Heusler ScCu2Ga (Fm-3m): calculated and measured properties

### Lattice constant a
| source | value | notes |
|---|---|---|
| PBEsol | 6.101 Å | calculated |
| r2SCAN | 6.132 Å | calculated |
| measured | 6.158 Å | diffraction |

### Volume
| source | value | notes |
|---|---|---|
| BEEF-vdW | 15.09 Å³/atom | calculated |
| PBEsol | 14.16 Å³/atom | calculated |
| r2SCAN+SOC | 14.41 Å³/atom | calculated |
| r2SCAN | 14.41 Å³/atom | calculated |
| LDA | 13.71 Å³/atom | calculated |
| PET-OMAD-S (machine-learned potential) | 14.18 Å³/atom | calculated |
| PBE | 14.88 Å³/atom | calculated |
| measured | 14.59 Å³/atom | diffraction |